First-principles data

## Ge2CO6 (space group #5)
MACE-MPA-0 (machine-learned potential) results
modulus of rigidity (Hill average): 39.50 GPa
VRH Young's modulus: 100.6 GPa
isotropic Poisson ratio (VRH): 0.274
longitudinal wave speed cL in a polycrystal: 5.644 km s⁻¹
aggregate shear-wave velocity VS: 3.150 km s⁻¹
Debye temperature from elastic constants: 459.4 K

## strontium zirconium titanium oxide Sr2ZrTiO6 (space group #123), at 10 gigapascals
DFT-LDA results
direction-averaged hole mass mh (harmonic mean): 1.189 m_e

## BAlN2 (space group #115)
HSE06 hybrid DFT results
calculated VBM–CBM gap: 4.4 eV

## GeHf5N8 (space group #6)
r2SCAN meta-GGA results
remark: doubtful
electron effective mass: 0.44 m_e

## Ag-Fe-Ni-Al compound AgFeNiAl (space group #216)
DFT (PBEsol) results
total magnetic moment per atom: 0.8 μB per atom

## ScY2BN4 (space group #139)
SevenNet-l3i5 (machine-learned potential) results
remark: without LO-TO splitting
ω_max(Γ): 672 cm⁻¹

## hafnium zirconium titanium oxide HfZrTiO6 (space group #156)
DFT (PBEsol) results
calculated VBM–CBM gap: 1.8 eV

## cadmium cobalt oxide CdCo2O3 (space group #12), +1% equibiaxial strain in (001)
DFT (PBE) results
total magnetic moment per atom: 0.0 μB per atom

## In9Ga3Se6TeS5 (space group P31m), -3% biaxial strain in the (0001) plane
PBE+D3(BJ) results
strain component in the direction normal to (0001): 1.733 %

## hafnium zirconium tungsten silicide Hf2ZrWSi4 (space group #25)
PET-MAD-S 1.6 (machine-learned potential) results
wavenumber of the lowest-lying optical phonon at the Brillouin zone centre (negative if imaginary): -37.26 cm⁻¹

## titanium hafnium molybdenum silicide Ti2HfMoSi4 (space group #25), at 4 gigapascals
LAK results
remark: doubtful
density of states N(E) averaged over approximately EF ± 0.2 eV: 0.496 states/eV per atom

## PbSrAsI (space group #25), at 1 gigapascals
DFT (PBEsol) results
volume: 43 Å³/atom

## cadmium zinc chloride CdZnCl4, isolated sheet, biaxial strain ε∥ = +2.4%
MACE-MPA-0 (machine-learned potential) results
remark: without LO-TO splitting
ω_max(Γ): 222 cm⁻¹

## copper thallium selenide Cu2TlSe2 (space group #139)
r2SCAN meta-GGA results
density of states N(E) averaged over approximately EF ± 0.2 eV: 0.464 states/eV per atom

## zinc blende CdTe (space group #216), +3% [110]/[001] shear strain
DFT (PBEsol) results
avg. NN distance rNN: 2.804 Å
min. Cd–1NN distance: 2.804 Å
longest Cd–X distance (X = first-shell neighbor): 2.820 Å

## CdO (space group F-43m), -1.5% biaxial strain in the (001) plane
DFT (PBEsol) results
calculated VBM–CBM gap: 0.0 eV
experiment: unstrained CdO (Fm-3m): optical gap 2.1 eV (mostly optical values, may exceed electronic gap)

## titanium tin oxide Ti2Sn3O10 (space group #136)
DFT (PBEsol) results
electron effective mass: 0.85 m_e

## AlInAsSb (space group #6), [100] axis strained by +2.25%, remaining dimensions unchanged
r2SCAN meta-GGA results
calculated VBM–CBM gap: 0.0 eV

## yttrium scandium indium nitride YSc2InN4 (space group #25), -2% equibiaxial strain in (001)
DFT (PBEsol) results
electron effective mass: 0.24 m_e

## Ge5SnN8 (space group #6)
DFT (PBE) results
cell length a: 8.198 Å
b-axis length: 3.170 Å
c-axis lattice parameter: 8.284 Å
crystal density: 5.252 g/cm^3
avg. NN distance rNN: 1.867 Å
interaxial angle β in the conventional cell: 119.3 °

## Ta-Nb-Ru compound TaNbRu2 (space group #123)
DFT (PBE) results
density of states N(E) averaged over approximately EF ± 0.2 eV: 0.871 states/eV per atom
average Fermi velocity: 3.973 10⁵ m/s

## PbCaC2O6 (space group #148)
AM05 results
remark: doubtful
direction-averaged hole mass mh (harmonic mean): 2.897 m_e

## ZnTiI6 (space group R-3)
DFT (PBEsol) results
electron effective mass: 1.08 m_e

## barium lanthanum niobium oxide Ba2LaNbO6 (space group #12)
GW (G0W0@PBEsol) results
calculated VBM–CBM gap: 4.6 eV

## vanadium aluminum oxide VAlO3 (space group #161), opposite spins on successive (0001) layers
PBE+U results
calculated smallest direct gap: 2.330 eV

## 19H-SiC, +2.25% equibiaxial strain in (11-20)
r2SCAN meta-GGA results
volume: 11 Å³/atom
experiment: unstrained SiC (P3m1): volume 10.34 Å³/atom (diffraction)

## fluorite TiO2 (space group Fm-3m)
revPBE results
remark: doubtful: it includes the strain energy of another functional's geometry
formation energy from the elements: -2.6 eV/atom
experiment: TiO2 (phase not stated): formation enthalpy -218 kcal/mol (298 K)

## Ir-Co compound IrCo5 (space group #65), uniaxial [100] strain of -2%
MACE-MPA-0 (machine-learned potential) results
volume: 12 Å³/atom

## high tridymite (SiO2), -1.2% equibiaxial strain in (0001)
Vashishta (force field) results
strain energy Es: 1.340 meV atom⁻¹
average in-plane stress (tensile positive): -1.015 GPa

## baddeleyite-type HfO2, [010] axis strained by +2%, remaining dimensions unchanged
DFT (PBE) results
remark: doubtful
direction-averaged hole mass mh (harmonic mean): 2.458 m_e

## iron cobalt nitride Fe2Co2N (space group #123), (001) biaxial strain, ε∥ = +1.6%, ε⊥ = 0
DFT-LDA results
density of states N(E) averaged over approximately EF ± 0.2 eV: 1.050 states/eV per atom
degree of spin polarisation around EF: -30.60 %
largest atomic spin magnetic moment: 2.281 μ_B

## tungsten titanium oxide WTi3O8 (space group #10), +2.25% [010]/[001] shear strain
r2SCAN meta-GGA results
remark: doubtful
density of states N(E) averaged over approximately EF ± 0.4 eV: 0.388 states/eV per atom